Relaxed structures from a DFT study of P on B's site in BN (F-43m)

They can include metastable forms and reference structures, such as a clean host or a free molecule. Learned potentials proposed many of the starting structures, and made any amorphous part.

A periodic cell (B63N64P), relaxed in r2SCAN with forces of up to 0.30 eV/Å left:
128
Lattice="-7.2194 0 7.2194 0 7.2194 7.2194 -7.2194 7.2194 0" pbc="T T T"
B -1.788 1.791 0.033
B -5.418 5.42 0.015
P -0.219 0.22 0.226
B -1.785 0.032 1.79
B -0.032 1.783 1.784
B -5.404 3.601 1.806
N -2.701 2.704 2.703
N -4.506 4.508 2.706
N -6.312 6.315 2.701
N -8.117 8.119 2.742
B -5.404 1.803 3.604
B -7.218 3.61 3.611
B -3.603 3.604 3.607
B -9.03 5.417 3.615
B -5.408 5.41 3.612
B -10.829 7.215 3.614
B -7.219 7.221 3.622
B -9.019 9.021 3.622
N -4.506 2.706 4.509
N -6.312 4.511 4.51
N -2.704 4.508 4.507
N -8.118 6.313 4.513
N -4.509 6.314 4.509
N -9.924 8.119 4.512
N -6.311 8.121 4.513
N -8.117 9.927 4.512
B -5.415 0.013 5.421
B -9.03 3.613 5.418
B -5.407 3.612 5.412
B -10.832 5.418 5.419
B -7.217 5.414 5.415
B -3.61 5.409 5.41
B -0.011 5.42 5.423
B -9.02 7.217 5.415
B -5.411 7.22 5.414
B -10.818 9.022 5.408
B -7.216 9.022 5.414
B -3.612 9.031 5.418
B -9.02 10.82 5.407
B -5.416 10.835 5.42
N -6.31 2.704 6.313
N -8.119 4.513 6.312
N -4.508 4.51 6.314
N -9.922 6.316 6.317
N -6.313 6.316 6.315
N -2.703 6.312 6.313
N -11.714 8.126 6.31
N -8.118 8.12 6.316
N -4.511 8.121 6.313
N -9.922 9.924 6.313
N -6.314 9.924 6.316
N -8.123 11.716 6.309
B -10.829 3.612 7.217
B -7.217 3.621 7.222
B -9.02 5.413 7.219
B -5.411 5.412 7.221
B -10.817 7.218 7.219
B -7.215 7.217 7.22
B -3.618 7.219 7.223
B -9.02 9.022 7.219
B -5.411 9.023 7.219
B -12.561 9.053 7.214
B -10.826 10.83 7.223
B -7.215 10.82 7.219
B -9.05 12.566 7.213
N -8.116 2.741 8.118
N -9.924 4.512 8.119
N -6.31 4.513 8.121
N -11.715 6.31 8.125
N -8.118 6.316 8.121
N -4.512 6.312 8.12
N -9.921 8.122 8.122
N -6.314 8.12 8.12
N -2.738 8.118 8.119
N -11.709 9.944 8.121
N -8.119 9.924 8.121
N -4.51 9.927 8.12
N -9.94 11.714 8.122
N -6.308 11.717 8.126
N -13.357 8.176 8.171
N -8.177 13.362 8.174
B -9.018 3.619 9.023
B -10.818 5.406 9.024
B -7.215 5.412 9.024
B -9.02 7.217 9.025
B -5.411 7.218 9.024
B -10.819 9.028 9.029
B -7.214 9.022 9.024
B -3.616 9.021 9.025
B -12.633 10.831 9.034
B -9.025 10.821 9.028
B -10.831 12.635 9.034
B -12.564 7.212 9.053
B -7.21 12.568 9.054
N -8.117 4.512 9.927
N -9.923 6.313 9.925
N -6.314 6.316 9.925
N -11.71 8.121 9.944
N -8.12 8.122 9.925
N -4.51 8.119 9.927
N -13.537 9.934 9.934
N -9.925 9.928 9.927
N -6.312 9.925 9.925
N -11.733 11.734 9.931
N -8.121 11.713 9.943
N -9.933 13.538 9.934
B -9.02 5.406 10.823
B -10.826 7.221 10.832
B -7.215 7.217 10.822
B -12.634 9.032 10.833
B -9.026 9.028 10.823
B -14.431 10.831 10.833
B -10.832 10.833 10.835
B -12.635 12.636 10.837
N -8.123 6.31 11.718
N -9.94 8.122 11.715
N -6.309 8.126 11.718
N -11.733 9.931 11.735
N -8.12 9.943 11.714
N -13.54 11.743 11.743
N -9.929 11.734 11.734
N -11.74 13.541 11.742
B -9.05 7.21 12.571
B -7.209 9.052 12.571
N -8.174 8.175 13.368
N -9.934 9.935 13.537
N -11.739 11.742 13.541
N -13.558 13.563 13.563
